Compound & Space group & Case & Theory & Remark & Result & observed \\
\hline
FeB-type HfSi & Pnma & - & MACE-MPA-0 (machine-learned potential) & - & volume 17.0 Å³/atom & volume 16.97 Å³/atom (diffraction) \\
NiRh & R$\bar{3}$m & - & DFT (PBEsol) & - & net moment 0.49 μB/atom & - \\
ordered Sn$_{0.5}$Si$_{0.5}$Ge$_2$Pb & Amm2 & (010) in-plane biaxial strain of -0.75% & LAK & doubtful: the average over energy may be far from the value at the Fermi level itself, and can even change the other way & density of states within about 0.2 eV of the Fermi level 0.051 states/eV per atom & - \\
MnCaO$_2$ & I4$_1$/amd & - & DFT (PBE) & - & largest spin moment on one atom 4.168 μB & - \\
MgAg2 & Fd-3m & - & DFT (PBEsol) & doubtful: the k-mesh, or the interpolation on it, may be too coarse & density of states within about 0.4 eV of the Fermi level 0.406 states/eV per atom & - \\
ordered Zr$_{0.5}$Ti$_{0.5}$H & Pm & - & DFT (PBEsol) & doubtful: it includes the strain energy of another functional's geometry & energy of formation -0.43 eV/atom & - \\
GaSe & I4/mcm & [110] axis strained uniaxially by -2.4% & DFT (r2SCAN) & - & energy relative to the unstrained cell 2.315 meV/atom; uniaxial stress, positive in tension -1.189 GPa & - \\
TaNb3Bi4 & C2 & - & DFT (r2SCAN) & doubtful: it includes the strain energy of another functional's geometry & energy of formation 0.34 eV/atom & - \\
VNa$_3$O$_4$ & I$\bar{4}$2m & - & DFT (r2SCAN) & - & mean electron mass 2.40 m_e & - \\
Co$_4$SrB & Pnma & - & DFT (PBE) & - & volume 13.5 Å³/atom & - \\
WMoS4 & P-6m2 & - & DFT (PBE) & - & computed band gap 0.91 eV & WMoS4 (alloy, P63/mmc): band gap 1.4 eV (photoluminescence at ambient conditions) \\
Fe2PtPdNi4 & Pmmm & +1% biaxial strain in the (001) plane & EAM (force field) & - & volume 12.0 Å³/atom & - \\
PtTiSTe$_3$ & - & isolated sheet, +1.5% in-plane biaxial strain & DFT (PBEsol) & - & energy relative to the unstrained cell 3.115 meV/atom; mean in-plane stress, positive in tension 0.938 N/m & - \\
ordered SnS$_{1.5}$Se$_{0.5}$ & P$\bar{3}$m1 & lattice fixed to that of Mo$_2$S$_3$Se & optB86b-vdW & - & density of states within about 0.4 eV of the Fermi level 0.408 states/eV per atom & - \\
ordered In$_{0.5}$Ga$_{0.25}$Al$_{0.25}$As & R3m & - & DFT (LDA) & - & volume 24.9 Å³/atom & - \\
Ta3NbO10 & Pm & -3.6% biaxial strain in the (001) plane, other dimensions held & DFT (PBE) & - & computed smallest direct gap 3.058 eV & - \\